Computed values

formula	space group	system	functional	remark	result	experiment
AgCuGa2O4	P-6m2	ε_biax = -2.4% in the (0001) plane	r2SCANh	-	theoretical VBM–CBM gap 1.48 eV	-
Rb2Li2TeSe	Imma	+2% uniaxial strain along [001]	DFT (r2SCAN)	-	εs 8.5	-
Cs3RbTlBr5	P1	-	DFT (r2SCAN)	-	εs 7.8	-
PdF4 (palladium tetrafluoride)	Fdd2	ε_biax = +1.6% in the (001) plane	optB88-vdW	-	energy relative to the unstrained structure 1.954 meV/atom; ⟨σ∥⟩ (tension positive) 1.615 GPa	-
ZrAl2 (zirconium dialuminide)	P6/mmm	ε_[1-100] = -1.5%, uniaxial	vdW-DF3-opt2	-	lowest zone-center optical phonon frequency (negative if imaginary) 138.7 cm^-1	-
NbRh2Zn	I4/mmm	-	hybrid DFT (HSE06)	-	theoretical VBM–CBM gap 0.00 eV	-
Mn6Mo2W	Fmmm	-	SevenNet-l3i5 (machine-learned potential)	-	θD from the mean sound velocity 353.6 K	-
Cs2NaYCl6	Fm-3m	-	WC	-	volume per atom 30.4 Å³/atom	volume 30.97 Å³/atom (diffraction)
K3ScCl6	R-3	+0.8% uniaxial strain along [0001]	DFT (PBEsol)	-	theoretical minimum vertical band gap 4.285 eV	-
L12 NbIr3	-	ε_[111] = +2%, uniaxial	PET-OMAD-S (machine-learned potential)	without LO-TO splitting	maximum zone-center phonon frequency (no LO-TO splitting) 170 cm^-1	-
LiCaN	P42/mmc	-	hybrid DFT (HSE06)	doubtful: it includes the strain energy of another functional's geometry	enthalpy of formation -0.65 eV per atom	LiCaN (Pnma): formation enthalpy -217 kJ/mol (powder, high-temperature oxide melt drop solution calorimetry)
Si6GeCSn4	C2	-	DFT (r2SCAN)	-	volume per atom 22.7 Å³/atom	-
Nb2CrZn	P4/mmm	-	r2SCAN+rVV10	-	density of states within about 0.2 eV of the Fermi energy 0.436 states/eV per atom	-
ScNb2B6	P6/mmm	-	DFT (PBEsol)	-	volume per atom 9.2 Å³/atom	-
MnHfF6	P-1	-	PET-OMat-S (machine-learned potential)	-	volume per atom 17.8 Å³/atom	-
BaCu2P4	Fddd	with the lattice vectors of BaAu2P4	HSEsol	-	theoretical VBM–CBM gap 0.64 eV	-